formula, space group, system, functional, remark, magnetic moment [Bohr magnetons per atom], measured
(100)-oriented Fe₄Pd₄Ni surface, I4/mmm, thickness t = 8.0 Å, HSEsol, "doubtful: the cells may be in different spin or electronic states, so their differences needn't come from the stated change", 1.70, -
CrMnSe₄, P2/m, "isolated sheet, thickness 1 layer", r2SCAN+rVV10, -, 0.89, -
Co₄Cu, R3̄m, -, DFT (r2SCAN), -, 1.44, -
CoNi, P-6m2, "(11-20) surface, 3.7 Å film", BEEF-vdW, -, 1.28, -
Ni₄CuAg, P1̄, -, DFT (r2SCAN), -, 0.39, -
HfVSnS₆, Cm, -, r2SCAN+rVV10, -, 0.11, -
(100)-oriented PtNi₃ surface, I4/mmm, thickness t = 3.6 Å, r2SCAN+rVV10, -, 0.74, -
Ni₂Fe₂CoPd₂, Pm, -, DFT (r2SCAN), -, 1.41, -
Ca2LaFe3O9, P-3m1, -, hybrid DFT (HSE06), -, 0.87, -
spinel ZnCr₂Se₄, -, -, hybrid DFT (HSE06), -, 0.86, "saturation moment per atom 0.8571 μB (spinel, 2 K, magnetisation)"
MgMnBr₆, P1̄, -, DFT (r2SCAN), -, 0.38, -
Cs2RhF4Cl2, I4/mmm, "(100) surface, 10.4 Å film", r2SCAN+D3(BJ)-ATM, -, 0.11, -